Benchmark for C7H13ClOPdS (P-1)

### Volume
| source | value | notes |
|---|---|---|
| r²SCAN+rVV10 | 9.35 Å³/atom | calculated |
| experiment | 9.89 Å³/atom | 173 K, diffraction |